We ran PBEsol on BPC2 (P2221) (remark: doubtful) and found that its static dielectric constant is 9.1.
When tetragonal hafnium titanium oxide (Hf3TiO8) (I-42m) is calculated with PBEsol, the static dielectric constant is 46.6.
We ran LDA on tetragonal hafnium titanate (I4_1/amd) and found that its static dielectric constant is 21.0. In the lab, HfTiO4 (phase not stated) shows a static permittivity of 34.6 (ceramic, furnace-cooled (low) form).
When alpha-PbO2-type GeO2 (Pbcn) is calculated with PBEsol, the static dielectric constant is 14.1. When GeO2 (P42/mnm) is measured, the static permittivity is 14.5 (single crystal, in the basal plane, infrared reflectance).
We ran PBE on orthorhombic barium tin lead oxide (Ba4SnPbO8) (Cmmm) and found that its static dielectric constant is 27.6.
We ran PBE on rock-salt rubidium hydride and found that its static dielectric constant is 8.9.
When ferroelectric lithium metaniobate (R3c) is calculated with PBEsol, the static dielectric constant is 38.3. As measured, it has a static permittivity of 28 (single crystal, 298 K, component along modulating field).
When monoclinic barium diselenide (C2/c) is calculated with r2SCAN (remark: doubtful), the static dielectric constant is 10.8.
When CuAu-ordered AlGaN2 (P-4m2) is calculated with PBE, the static dielectric constant is 9.6.
When cubic thallium monochloride (Fm-3m) is calculated with PBE, the static dielectric constant is 25.8. Experimentally, TlCl (phase not stated) has a static permittivity of 31.9 (298 K, static field).
When AlGaP2 (P-4m2) is calculated with PBE, the static dielectric constant is 11.6.
When wurtzite CdS (P63mc) is calculated with PBE (remark: doubtful), the static dielectric constant is 10.0. Experimentally, CdS (P63mc) has a static permittivity of 9.02 (single crystal, 300 K, component for shear acoustic mode).